First-principles data

1. InZnAg (space group P3m1), Sn substitutional on In, 1 out of 9: r2SCAN unit-cell parameter a 3.148 Å, length of lattice vector c 6.695 Å, atomic volume change ΔΩ/Ω_0 0.775 %
2. Mo₃Ta (space group P4/nmm), Ti substitutional on Ta, 1 out of 8: HSE06 substitution energy 0.1 eV
3. Sc5PdGa4 (space group P4/mmm), (110) surface, 9.4 Å film: HSE06 DOS near E_F (about ±0.2 eV) 0.562 states/eV per atom
4. Al₂Cu₂Ag₃ (space group R3m), (11-20) face, 7.0 Å thick: PBEsol E_surf 1.2 J m⁻²
5. Sn₆Au₃Ni₂Pd (space group P-3m1): HSEsol DOS near E_F (about ±0.4 eV) 0.335 states/eV per atom
6. Sc₃S₄ (space group Cmmm), P substitutional on S (4-fold site), dopant: P, 12.5%: PBEsol DOS near E_F (about ±0.4 eV) 0.186 states/eV per atom
7. Ba2La4Sb3O2 (space group I4/mmm), (101) surface, 4.8 Å film: MACE-MPA-0 (machine-learned potential) E_surf 0.5 J m⁻²
8. CrSiTe₃ (space group R-3), B substitutional on Si, 1 out of 6: LDA (remark: doubtful: the moment doesn't fit the electron count, so bands are partly filled on this k-mesh) cell spin magnetic moment 17.88 Bohr magnetons, highest spin moment of any atom 3.509 Bohr magnetons
9. MoCs₂OF₅ (space group I4mm), (1 0 0) face, 12.9 Å thick: HSEsol CBM depth below vacuum 2.8 eV
10. AlAuLu (space group P31m): r2SCAN DOS near E_F (about ±0.4 eV) 0.453 states/eV per atom
11. AlRuCa₂O₆ (space group Fm-3m): HSE06 (remark: not the ground state) polycrystalline shear modulus in the Voigt-Reuss-Hill approximation 111.7 GPa, Hill Young's modulus E_H 281.2 GPa, elastic constant C11 344.7 GPa, elastic constant C12 119.9 GPa, elastic constant C44 111.2 GPa, highest spin moment of any atom 1.779 Bohr magnetons
12. SnPb₄S₅ (space group C2/m): HISS computed maximum bandgap in the neighbourhood of the Fermi energy 0.665 eV, computed highest occupied to lowest unoccupied eigenvalue gap 0.665 eV [observed: Pb0.8Sn0.2S (alloy, Pnma): band gap = 1.22 eV (295 K, diffuse reflectance)]
13. CuMgCa (space group P4/nmm), (1 0 0) face, 4.2 Å thick: HSE06 (remark: doubtful) DOS near E_F (about ±0.2 eV) 0.420 states/eV per atom
14. Al₅P₄Sb (space group Cm), Zn substitutional on Al (site 5 of 5), 1 out of 25: PBEsol substitution energy 0.5 eV
15. Ga₂IrBa (space group P6₃/mmc), neutral interstitial H atom, periodic cell with 32 atoms: r2SCAN max. displacement of host atoms 0.282 Å
16. RuCs₂Cl₆ (space group Fm-3m), (1 1 0) face, 7.2 Å thick: r2SCAN mean nearest-neighbour (NN) spacing 2.603 Å, film thickness (nucleus to nucleus) 6.805 Å, shortest interatomic contact 2.311 Å
17. InNi₅P (space group P4/mmm), Sb substitutional on P, 1 out of 4: SCAN+rVV10 (remark: doubtful: the average over energy may be far from the value at the Fermi level itself, and can even change the other way) DOS near E_F (about ±0.4 eV) 0.427 states/eV per atom
18. Pt₄SrGe₁₂ (space group Im-3), Au substitutional on Pt, dopant: Au, 12.5%: r2SCAN unit-cell parameter a 8.701 Å, doped-site bond distance d_avg, averaged over the 6 nearest neighbours 2.597 Å, atomic volume change ΔΩ/Ω_0 0.620 %
19. 2H-SiC (space group P6₃mc), Br substitutional on C, 1 out of 36: SevenNet-0 (machine-learned potential) substitution energy 2.4 eV
20. Ge₂Si (space group P-3m1), neutral Ge vacancy (next to 3 Ge and 1 Si), periodic cell with 24 atoms: HSE06 computed highest occupied to lowest unoccupied eigenvalue gap 0.000 eV
21. HgAg₂SiS₃Se (space group Cm), (0 1 0) face, 3.9 Å thick: WC CBM depth below vacuum 4.7 eV
22. Pt₆Y₂P (space group R-3m), (0001) face, 5.7 Å thick: HSE03 computed E_gap 0.0 eV
23. monoclinic Lu₂O₃ (space group C2/m), P substitutional on O (site 2 of 5), 1 out of 18: HSE06 unit-cell parameter a 14.50 Å, unit-cell edge length b 3.409 Å, length of lattice vector c 8.489 Å, atomic volume change ΔΩ/Ω_0 5.243 %
24. RhMnTiHf (space group P4mm), (1 1 0) face, 4.4 Å thick: r2SCAN+SOC (remark: doubtful) net spin moment 0.5 Bohr magnetons per atom